{"compound": "Hf3Zr3Ge2O16", "space_group": "C2", "method": "MACE-MPA-0+D3(BJ) (machine-learned potential)", "E_f [eV per atom]": -3.25}
{"compound": "cubic trisilicon tetranitride", "method": "rSCAN", "remark": "doubtful: it includes the strain energy of another functional's geometry", "E_f [eV per atom]": -1.18, "experiment": "formation enthalpy = -776 kJ/mol (powder, oxide melt drop solution calorimetry)"}
{"compound": "ordered Ge0.3125Si0.6875", "space_group": "Pm", "method": "DFT-r2SCAN", "E_f [eV per atom]": 0.02}
{"compound": "Cu2InAlO4", "space_group": "C2/m", "method": "DFT-PBE", "E_f [eV per atom]": -1.55}
{"compound": "Sc6AlB2Sb", "space_group": "P4/mmm", "method": "PET-OMAD-S (machine-learned potential)", "E_f [eV per atom]": -0.52}
{"compound": "In2AsBr", "space_group": "P-6m2", "method": "MS2", "remark": "doubtful: it includes the strain energy of another functional's geometry", "E_f [eV per atom]": -0.11}
{"compound": "PbSnI4", "space_group": "R-3m", "method": "rev-vdW-DF2", "E_f [eV per atom]": -0.88}
{"compound": "In5Sc3N8", "space_group": "P222", "method": "DFT (LDA)", "remark": "doubtful: it includes the strain energy of another functional's geometry", "E_f [eV per atom]": -1.01}
{"compound": "BiSb3Te6", "space_group": "C2/m", "method": "PBE+D3", "remark": "doubtful: it includes the strain energy of another functional's geometry", "E_f [eV per atom]": -0.15}
{"compound": "CoPd3Ni2", "space_group": "Amm2", "method": "DFT-PBEsol", "E_f [eV per atom]": 0.09}
{"compound": "Ti2Ni2AlP", "space_group": "R3m", "method": "DFT-PBE", "E_f [eV per atom]": -0.68}
{"compound": "ordered Si0.5Sn0.5", "space_group": "C2/c", "method": "DFT-PBE", "E_f [eV per atom]": 0.11}
{"compound": "CaTlBi", "space_group": "F-43m", "method": "DFT-PBEsol", "E_f [eV per atom]": -0.30}
{"compound": "Na2MnV2O7", "space_group": "P-42_1m", "method": "PBE+U", "E_f [eV per atom]": -2.32}
{"compound": "Bi2RuFeO6", "space_group": "R3", "method": "DFT-PBEsol", "remark": "doubtful", "E_f [eV per atom]": -1.15}
{"compound": "RbAgS", "space_group": "I4/mmm", "method": "SevenNet-0+D3(BJ) (machine-learned potential)", "E_f [eV per atom]": -0.70}
{"compound": "Ge3C", "space_group": "P-3m1", "method": "r2SCAN+rVV10", "E_f [eV per atom]": 0.55}
{"compound": "YSc2AlN4", "space_group": "R3m", "method": "DFT-r2SCAN", "E_f [eV per atom]": -1.82}
{"compound": "ordered In0.75Ga0.25Sb", "space_group": "P-43m", "method": "DFT-PBE", "E_f [eV per atom]": -0.12}
{"compound": "AgVS2", "space_group": "C2/m", "method": "MACE-MPA-0 (machine-learned potential)", "E_f [eV per atom]": -0.62}
{"compound": "CuCo6", "space_group": "Cmcm", "method": "DFT (LDA)", "remark": "doubtful: it includes the strain energy of another functional's geometry", "E_f [eV per atom]": 0.28}
{"compound": "YHg", "space_group": "R-3m", "method": "PET-OMat-S (machine-learned potential)", "E_f [eV per atom]": -0.39}
{"compound": "Al5GaAs6", "space_group": "P31m", "method": "vdW-DF-C09", "remark": "doubtful: it includes the strain energy of another functional's geometry", "E_f [eV per atom]": -0.44}
{"compound": "PbSiC2", "space_group": "P3m1", "system": "P3m1 order with 25% unlike pairs", "method": "PET-OMat-S (machine-learned potential)", "E_f [eV per atom]": 0.86}
{"compound": "TiNbSi4", "space_group": "Amm2", "method": "DFT-PBE", "E_f [eV per atom]": -0.49}
{"compound": "Pt3GeSe4", "system": "sheet", "method": "DFT-PBE", "E_f [eV per atom]": 0.03}
{"compound": "Ni3Si5Sb", "space_group": "P3m1", "method": "SevenNet-0 (machine-learned potential)", "E_f [eV per atom]": -0.33}
{"compound": "Hf2Al3C4", "space_group": "P63/mmc", "method": "DFT-r2SCAN", "E_f [eV per atom]": -0.67}
{"compound": "In3GaTe3Se", "space_group": "Immm", "method": "r2SCAN+rVV10", "remark": "doubtful: it includes the strain energy of another functional's geometry", "E_f [eV per atom]": -0.37}
{"compound": "ordered Hf0.5Zr0.5S2", "space_group": "R-3m", "method": "DFT-PBEsol", "E_f [eV per atom]": -1.36}
{"compound": "OsPAs", "space_group": "Pmn2_1", "method": "DFT-PBEsol", "E_f [eV per atom]": -0.42}
{"compound": "InGaAl2N4", "space_group": "Pmm2", "method": "DFT (LDA)", "E_f [eV per atom]": -1.10}